Simulation summary

Formula	Symmetry	Functional	Remark	Result	expt.
Au10Cd3Gd5In2	I4/mmm, #139	r²SCAN	-	G 18.4 GPa; elastic modulus (E) 52 GPa	-
Cs2NbTe4Tl	I-42m, #121	HSE06, on r²SCAN+rVV10's cells	-	dE_g/d(ln V) (HSE06) 2.68 eV; HSE06 gap pressure coefficient ∂Eg/∂p -177.9 meV per GPa	-
HNaSe	Ama2, #40	r²SCAN	-	density 2.31 g/cm3; cohesive energy per atom 2.68 eV/atom	-
BaC2MnO6	R-3, #148	r²SCAN+U	-	largest atom-resolved magnetic moment 4.27 μB; Js 0.00 T; FM stabilisation energy against the most favourable competing order -8 meV per magnetic atom	-
FeO	I-4m2	r²SCAN+U	-	largest atom-resolved magnetic moment 3.31 μB; Js 0.00 T	FeO (Fm-3m): ordered moment 4.03 μB (for Fe, for the composition Fe₀.₉₉O, at 8 K, by neutron diffraction, on a powder)
ordered Hf0.5Ti0.5NCl	P2/c, #13	HSE06	-	calculated band gap 2.2 eV	-
As2BaO8Ti	C2/m, #12	r²SCANh	-	net magnetization 0.0 μ_B/atom	-
ZrCl2	P-3m1	r²SCAN+D4	-	cell volume per atom 22 Å^3/atom	ZrCl2 (R3m): volume 21.33 Å³/atom (diffraction)
kesterite-type Cu2GeTe4Zn	-	HSE06	-	calculated smallest direct band-gap energy Eg,dir 0.76 eV	-
Cs2NiO3	Cmcm, #63	r²SCAN+rVV10	-	density 5.62 g/cm3; cohesive energy per atom 3.74 eV/atom	-
As2S4Sr	P1, #1	HSE06	-	calculated smallest direct band-gap energy Eg,dir 2.94 eV	-
CoO7S2	C2, #5	r²SCAN+U	-	calculated smallest direct band-gap energy Eg,dir 3.80 eV	-
Ge3InTe	P-3m1, #164	r²SCAN+rVV10	-	density 5.54 g/cm3; energy relative to competing phases 34 meV per atom; cohesive energy per atom 3.61 eV/atom	-
ThGeOS2	P4/nmm	r²SCAN+rVV10	-	cell volume per atom 19 Å^3/atom	-
AgSnTe4Tl	I-4, #82	HSE06	-	calculated smallest direct band-gap energy Eg,dir 0.62 eV	-
Co2PdCl6	P-3m1	r²SCAN+U	the magnetic order is undecided	largest atom-resolved magnetic moment 2.68 μB; Js 0.23 T; FM stabilisation energy against the most favourable competing order -1 meV per magnetic atom	-